PBE predicts that ZrMoO5 in Pm (+1% biaxial strain in the (010) plane) has an a of 4.014 Å, a cell length b of 3.787 Å, a unit-cell parameter c of 6.657 Å, a ρ_calc of 4.431 g/cm3, an average nearest-neighbor distance of 1.893 Å and a distance from molybdenum to the closest atom in its first coordination shell of 1.775 Å. SevenNet-0 (machine-learned potential) gives rhombohedral YSc₃InN₅ in #160 a C44 of 80.43 GPa. HSE06@PBE gives a nanosheet of CdZnCl₄ an E_vac − E_CBM of 3.6 eV. PBEsol gives Sn3SiO8 in Cmmm a frequency of the lowest Γ-point optical mode (negative values denote imaginary frequencies) of 118.3 cm⁻¹. PBEsol gives trigonal MgCd₂Te₃ in #156 (uniaxial ε_[112̄0] = +2.4%, ε_⊥ = 0) an average nearest-neighbor distance of 2.817 Å, a distance from magnesium to the closest atom in its first coordination shell of 2.806 Å and a distance from magnesium to the furthest atom in its first coordination sphere of 2.820 Å. HSE06 predicts that Si2N2O in Cmc21 (-2.4% biaxial strain in the (001) plane, other dimensions held) has a calculated bandgap energy of 7.0 eV. PBEsol predicts that LiAgTe in F-43m has a modulus of rigidity (Hill average) of 15.79 GPa, an E_VRH of 42.46 GPa, a C11 of 59.30 GPa, a C12 of 38.61 GPa and a C44 of 20.97 GPa. PBEsol gives W10GeSi5 in Fmm2 a distance from silicon to the furthest atom in its first coordination sphere of 2.832 Å. PW91 predicts that Li2ZrWO6 in R3 (-4.5% biaxial strain in the (0001) plane) has a mean atomic volume of 10 A^3/atom. PBE predicts that tetragonal CaNiAs in #109 has an a of 4.091 Å and a unit-cell parameter c of 41.73 Å. SevenNet-0 (machine-learned potential) predicts that BaCaF4 in R-3m has a formation energy per atom of -3.8 eV atom⁻¹. PBE gives wurtzite AlAs (under biaxial strain of +3% in the (0001) plane) an a of 4.165 Å, a unit-cell parameter c of 6.564 Å, a ρ_calc of 3.432 g/cm3, an average nearest-neighbor distance of 2.496 Å, a distance from arsenic to the closest atom in its first coordination shell of 2.496 Å and a distance from arsenic to the furthest atom in its first coordination sphere of 2.530 Å. Experiment gives unstrained AlAs (cubic, F-43m) a density of 3.76 g/cm³ (300 K). PBEsol gives orthorhombic La₄FeCuO₈ in #65 (under biaxial strain of -0.8% in the (010) plane) a mean atomic volume of 14 A^3/atom. PBEsol gives rhombohedral GaAl₄As₅ in #160 (-1.2% axial strain in the [0001] direction) a mean atomic volume of 23 A^3/atom. PBEsol gives rhombohedral MgZnSe₂ in #160 (P = 4.5 GPa) a mean atomic volume of 23 A^3/atom. PBEsol predicts that rhombohedral Hf₂Zr₂TiN₅ in #166 (under biaxial strain of -1% in the (0001) plane) has a calculated bandgap energy of 0.0 eV. PBE predicts that GePb3 in P-4m2 (at 2 GPa) has a mean atomic volume of 36 A^3/atom. r²SCAN predicts that ZrW2MoN4 in P3m1 (+2% uniaxial strain along [11-20]) has a strain averaged over the two transverse directions of -0.493 %. PBEsol gives trigonal InGaAlP₃ in #156 an a of 3.952 Å, a unit-cell parameter c of 9.725 Å, a ρ_calc of 3.843 g/cm3, an average nearest-neighbor distance of 2.387 Å, a distance from aluminum to the closest atom in its first coordination shell of 2.352 Å and a distance from aluminum to the furthest atom in its first coordination sphere of 2.399 Å. GLLB-SC gives a nanosheet of NbMo₂ReS₈ a calculated bandgap energy of 1.7 eV. PBEsol predicts that tetragonal PbZnTe₂ in #115 (remark: without LO-TO splitting) has a highest Γ-point phonon frequency of 158 cm⁻¹. LDA gives TiSiC2 in P3m1 (remark: doubtful) a hole effective mass (harmonic mean over directions) of 0.702 m_0. PBE predicts that tetragonal TaRu₂Al in #123 has an a of 3.118 Å, a unit-cell parameter c of 6.095 Å, a ρ_calc of 11.49 g/cm3 and an average nearest-neighbor distance of 2.672 Å. PBEsol gives stishovite (SiO₂) (P = 6 GPa) a calculated bandgap energy of 5.5 eV. As measured, SiO2 (P42/mnm) at ambient pressure has an optical gap of 8.75 eV (single crystal, 290 K, optical absorption threshold).